Simulation summary

Within DFT (LDA), SrY2Al9 [R-3m] (on the lattice of LaY2Al9) is found to have a DOS within ~0.4 eV of EF of 0.460 states/eV per atom. Within DFT-PBEsol, cesium magnesium phosphide (CsMg4P3) [P4/mmm, #123] (keeping the CsMg4As3 lattice) (remark: without LO-TO splitting) is found to have a highest Γ-point phonon frequency of 338 1/cm. strontium tin oxide (SrSnO2) [Pmmn, #59] was studied in DFT (r2SCAN) (remark: without LO-TO splitting), where its highest Γ-point phonon frequency equals 688 1/cm. CuNO3 (copper(I) nitrate) [R-3c, #167] was studied in DFT (r2SCAN), where its mean atomic volume equals 9.9 Å3/atom. Within DFT-PBEsol, vanadium cobalt silicide (VCoSi) [F-43m, #216] (biaxially strained by +0.8% in the (001) plane) is found to have a total energy per atom referenced to zero strain of 1.854 meV atom⁻¹ and an average in-plane normal stress (+ tensile, − compressive) of 2.941 GPa. AsRhTe [P213, #198] was studied in r²SCAN+D3(BJ)-ATM (remark: doubtful), where its static dielectric constant ε0 equals 26.5. Within hybrid DFT (HSE06), barium lanthanum manganese oxide (BaLaMnO4) [I4mm, #107] is found to have a magnetic moment per atom of 0.57 μB per atom. AsHg3P3Sb2 [P31m, #157] was studied in r²SCAN+rVV10+SOC, where its mean atomic volume equals 26.4 Å3/atom. When unstrained HgSe (F-43m) is measured, the volume is 28.15 Å³/atom (diffraction). HgSe (mercury selenide) [P3221, #154] (uniaxial strain ∥ [1-100]: -1.5%) was studied in hybrid DFT (HSE06), where its mean atomic volume equals 29.2 Å3/atom. AlMnSi [P42/mmc, #131] was studied in DFT-PBEsol (remark: without LO-TO splitting), where its highest Γ-point phonon frequency equals 459 1/cm. the Co-Ir compound CoIr7 [Fm-3m, #225] was studied in DFT (r2SCAN), where its magnetic moment per atom equals 0.43 μB per atom. the La-Sc-Os compound LaScOs [P4/nmm, #129] was studied in DFT (r2SCAN), where its mean atomic volume equals 23.4 Å3/atom. In the lab, Li2AuGe (F-43m) shows a volume of 14.68 Å³/atom (diffraction). lithium gold germanide (Li2AuGe) [F-43m, #216] was studied in BEEF-vdW, where its mean atomic volume equals 15.5 Å3/atom. the La-Rh-Ni-Zn compound LaRhNiZn [R3m, #160] was studied in hybrid DFT (HSE06), where its DOS within ~0.2 eV of EF equals 0.450 states/eV per atom and its mean carrier speed at the Fermi energy equals 5.269 10⁵ m/s. Cd3PbSTe3 [P3m1, #156] was studied in DFT-PBEsol, where its mean atomic volume equals 33.9 Å3/atom. Within DFT-PBEsol, the Yb-Ni-Cd compound YbNi4Cd [F-43m, #216] (biaxially strained by -2% in the (111) plane) is found to have a mean atomic volume of 13.3 Å3/atom.